Calculated properties

| formula | case | method | average volume per atom [Å3/atom] | experiment |
|---|---|---|---|---|
| orthorhombic osmium diboride | ε_biax = +1.2% in the (010) plane | DFT-PBEsol | 9.2 | unstrained OsB2 (Pmmn): volume 9.18 Å³/atom (diffraction) |